Q: What does PBE+D3 give for Al<sub>3</sub>PAs<sub>2</sub> (space group Imm2, No. 44) (remark: doubtful)?
A: The average electron effective mass is 0.32 m₀.

Q: What does r2SCAN+rVV10 give for HCrO2 (space group Cmcm)?
A: The net magnetic moment μ is 0.8 μB/atom.

Q: What does GFN1-xTB (tight binding) give for Si<sub>4</sub>Ge<sub>3</sub>C (space group P-43m, No. 215)?
A: The volume is 19 Å³/atom.

Q: What does DFT-HSE06 give for a nanosheet of PtTe<sub>2</sub> (platinum ditelluride)?
A: The calculated E<sub>g</sub> is 1.1 eV.

Task: estimate the B3LYP result for Pb<sub>2</sub>HfSnO<sub>6</sub> (space group P4/mmm, No. 123).
Answer: calculated minimum direct band gap 4.114 eV

Q: What does rev-vdW-DF2 give for AlBAs<sub>2</sub> (space group C2/m, No. 12)?
A: The density is 4.227 g/cc, the ⟨d<sub>NN</sub>⟩ is 2.104 Å, the unit cell dimension a is 12.58 Å, the b-axis length is 3.633 Å, the lattice parameter c is 6.537 Å and the cell angle beta (conventional cell) is 99.20 degrees.

Task: estimate the DFT-r2SCAN result for W<sub>3</sub>MoS<sub>7</sub>Se (space group P3m1, No. 156) (-1.5% uniaxial strain parallel to [1-100]).
Answer: calculated minimum direct band gap 1.732 eV

Task: estimate the DFT-PBE result for zinc-blende AlP (space group F-43m) (+1.5% uniaxial strain along [001]).
Answer: lowest ω<sub>opt</sub>(Γ) (< 0 if imaginary) 422.9 1/cm, average high-frequency dielectric constant 8.158, orientationally averaged refractive index in the long-wavelength limit 2.856 and optical birefringence (extraordinary minus ordinary) 0.019
Measurements on unstrained AlP (F-43m) find an electronic permittivity of 7.54. Measurements on unstrained AlP (zincblende, F-43m) find a refractive index of 3 (at 500 nm).

Task: estimate the DFT-HSE06 result for B1 lead telluride.
Answer: calculated minimum direct band gap 1.239 eV
When it is measured, the smallest direct gap is 0.32 eV (rocksalt, 300 K).

Q: What does DFT-PBE give for Ba<sub>3</sub>Al<sub>2</sub>Si<sub>2</sub> (space group Immm, No. 71) (biaxial ε<sub>∥</sub> = +1.5%, (100) plane)?
A: The volume is 32 Å³/atom.
Measurements on unstrained Ba3Al2Si2 (Immm) find a volume of 29.86 Å³/atom (diffraction).

Q: What does DFT (LDA) give for Ni<sub>2</sub>NCl (space group P-4m2, No. 115)?
A: The lowest ω<sub>opt</sub>(Γ) (< 0 if imaginary) is 152.9 1/cm.

Task: estimate the GW (G₀W₀@PBE) result for bulk Janus 3R-MoSSe (+3% uniaxial strain parallel to [11-20]).
Answer: calculated minimum direct band gap 1.991 eV

Task: estimate the DFT-r2SCAN result for rhombohedral TiAlO₃ (space group R3c, No. 161) (remark: doubtful: it includes the strain energy of another functional's geometry).
Answer: E<sub>f</sub> -3.2 eV per atom

Task: estimate the DFT-r2SCAN result for silver subfluoride (Ag2F) (space group P-3m1).
Answer: volume 15 Å³/atom
Experimentally, it has a volume of 14.56 Å³/atom (diffraction).

Q: What does WC give for cubic CsPbF3 (space group Pm-3m) (-1% biaxial strain in the (001) plane)?
A: The calculated minimum direct band gap is 2.635 eV.

Task: estimate the DFT-r2SCAN result for Pd<sub>3</sub>Al (space group Pm-3m, No. 221) (remark: doubtful: it includes the strain energy of another functional's geometry).
Answer: E<sub>f</sub> -0.6 eV per atom